SnGe in F-43m
functional: r2SCAN
cell volume per atom: 29 Å³ per atom

ordered Sn$_{0.5}$Si$_{0.5}$O$_2$ in Cmmm, +0.75% equibiaxial strain in (010)
functional: PBEsol
cell volume per atom: 10 Å³ per atom

MoSeTe in P3m1
functional: rev-vdW-DF2
cell volume per atom: 23 Å³ per atom

Nb$_2$P$_3$Ta in Cm, uniaxial [010] strain of -3%
functional: MACE-MPA-0+D3(BJ) (machine-learned potential)
cell volume per atom: 15 Å³ per atom

LuMn$_4$Tb in F$\bar{4}$3m
functional: SevenNet-0 (machine-learned potential)
cell volume per atom: 16 Å³ per atom

LaRu$_3$Si$_2$ in P6/mmm, initialized in the P63/m phase
functional: SevenNet-0 (machine-learned potential)
cell volume per atom: 17 Å³ per atom
measured: LaRu3Si2 (P63/m): volume = 16.55 Å³/atom (diffraction)

ordered Sc$_{0.5}$Al$_{0.5}$N in P4/mmm, P = 3 GPa
functional: PBE
cell volume per atom: 10 Å³ per atom

CrGa$_4$ in Im$\bar{3}$m
functional: PET-OMat-S (machine-learned potential)
cell volume per atom: 18 Å³ per atom

ordered In$_{0.75}$Ga$_{0.25}$P in R3m
functional: PET-OMat-S (machine-learned potential)
cell volume per atom: 25 Å³ per atom

ordered Cd$_{0.5}$Zn$_{0.5}$Te in P3m1, +0.75% equibiaxial strain in (0001)
functional: CHGNet 0.3.0 (machine-learned potential)
cell volume per atom: 33 Å³ per atom

MoTaW$_2$ in Pmmm
functional: PBE
cell volume per atom: 17 Å³ per atom

Ni2In-type dimagnesium germanide
functional: SevenNet-0 (machine-learned potential)
cell volume per atom: 20 Å³ per atom